Formula  Space group  Case  Theory  Result  experiment
LiAcTc2O6  R-3, no. 148  -  DFT (r2SCAN)  largest site-resolved magnetic moment 1.50 Bohr magnetons; volume magnetization μ_0M 0.00 T; energy by which FM order is favored over the best competing order -296 meV per magnetic atom  -
ZnMn2S4  Fd-3m  -  DFT (r2SCAN)  largest site-resolved magnetic moment 3.83 Bohr magnetons; volume magnetization μ_0M 0.72 T; magnitude of the spin polarisation P at the Fermi energy 100 %; energy by which FM order is favored over the best competing order 9 meV per magnetic atom  -
YCuAl2  Cmcm, no. 63  -  DFT (r2SCAN)  formation energy per atom -0.5 eV atom⁻¹  -
Tl2WCl6  I4/mmm, no. 139  -  DFT (r2SCAN)  largest site-resolved magnetic moment 1.16 Bohr magnetons; volume magnetization μ_0M 0.00 T; energy by which FM order is favored over the best competing order -13 meV per magnetic atom  -
Cs2LiScI6  P-3m1  -  DD-r2SCANH with spin-orbit coupling  offset of the lowest direct gap above the band gap computed with DD-r²SCANH 0.02 eV  -
TiCoAs  P-62m, no. 189  -  DFT (r2SCAN)  average volume per atom 13 Å³/atom  -
Y3Mn2Co13  Cmmm, no. 65  -  DFT (r2SCAN)  theoretical energy gap 0.0 eV  -
LiBe(SO4)F  Cc, no. 9  -  hybrid DFT (HSE06)  theoretical smallest direct band-gap energy E_g,dir 8.96 eV  -
RbAs  P2_1/c, no. 14  start: r²SCAN  G0W0@r2SCAN  lowest direct QP gap from one-shot GW starting from r2SCAN 1.76 eV; difference between the direct and fundamental band gaps (G0W0 from r2SCAN) 0.07 eV  -
Be9Al2As8  P-4, no. 81  -  DFT (r2SCAN)  net magnetic moment μ 0.0 μ_B/atom  -
KAuI3  P21/c  -  r2SCAN+rVV10  ΔE for I(s) release 0.13 eV atom⁻¹; mass fraction released as I in the first step 41.2 %  -
BiHgO2I  P4mm  -  hybrid DFT (HSE06)  theoretical smallest direct band-gap energy E_g,dir 2.96 eV  -
YInTe2  R-3m  -  r2SCAN+rVV10  net magnetic moment μ 0.0 μ_B/atom  -
Ti6Sb2H  P-4m2, no. 115  -  DFT (PBEsol)  average volume per atom 15 Å³/atom  -
Ag2GeS3  Cc, no. 9  -  DD-RSH-CAM with spin-orbit coupling  theoretical energy gap 2.4 eV  Ag2GeS3 (Cmc21): band gap = 1.98 eV (optical absorption edge)
YTiGe  P4/nmm, no. 129  -  DFT (PBE)  modulus of rigidity (G) 51 GPa; elastic modulus (E) 127 GPa  -
LiZnAuS2  Pccm  -  r2SCAN+rVV10  density ρ 5.18 g/cm^3; formation energy ΔE_cp relative to the most competing phases 128 meV atom⁻¹; cohesive energy E_c 3.39 eV atom⁻¹  -
RbIrTaO6  Imm2  -  r2SCAN+rVV10  current spin polarization along the optimal direction 0.0 %; maximal altermagnetic spin-splitting energy 0.00 eV; average AM spin splitting 0.000 eV; energy of the lowest non-altermagnetic order relative to the lowest altermagnetic order -25.0 meV per magnetic atom  -
SrFe5NbO11  P63mc  -  r2SCAN+U  average volume per atom 11 Å³/atom  -
silicon carbide (SiC)  Pbam, no. 55  -  DFT (PBE)  net magnetic moment μ 0.0 μ_B/atom  -
scheelite-type barium tungstate  I4_1/a, no. 88  -  PBE0  formation energy per atom -2.7 eV atom⁻¹  formation enthalpy = -1703 kJ/mol (298 K)
Li2MnBr4  Cmmm, no. 65  -  DFT (r2SCAN)  formation energy per atom -1.5 eV atom⁻¹  -
CrOs  Pm-3m, no. 221  -  DFT (r2SCAN)  formation energy per atom 0.2 eV atom⁻¹  -
CsZnAuS2  Cmme, no. 67  -  hybrid DFT (HSE06)  theoretical smallest direct band-gap energy E_g,dir 2.75 eV  -
LaCuSn2  P4/nmm, no. 129  -  DFT (r2SCAN)  average volume per atom 25 Å³/atom  -
cesium strontium bromide (CsSrBr3)  Cmcm, no. 63  -  DFT (r2SCAN)  net magnetic moment μ 0.0 μ_B/atom  -
Sr3Al2As4  C2/c, no. 15  -  r2SCAN+rVV10  density ρ 4.27 g/cm^3; formation energy ΔE_cp relative to the most competing phases -42 meV atom⁻¹; cohesive energy E_c 4.01 eV atom⁻¹  density = 4.259 g/cm³ (monoclinic, 200 K, from X-ray cell)
titanium azide trichloride (Ti(N3)Cl3)  P-1, no. 2  -  hybrid DFT (HSE06)  theoretical smallest direct band-gap energy E_g,dir 3.61 eV  -
mercuric telluride (HgTe)  P4/mcc, no. 124  -  DFT (r2SCAN)  net magnetic moment μ 0.0 μ_B/atom  -
KAg3S2  P-3m1, no. 164  -  DFT (r2SCAN)  formation energy per atom -0.5 eV atom⁻¹  -
Co2FeInSe4  I212121  -  DFT (r2SCAN)  largest site-resolved magnetic moment 3.15 Bohr magnetons; volume magnetization μ_0M 0.00 T; magnitude of the spin polarisation P at the Fermi energy 0.0 %; energy by which FM order is favored over the best competing order -77.5 meV per magnetic atom  -
CeRu2Ge2  I4/mmm  -  DFT (r2SCAN)  formation energy per atom -0.7 eV atom⁻¹  -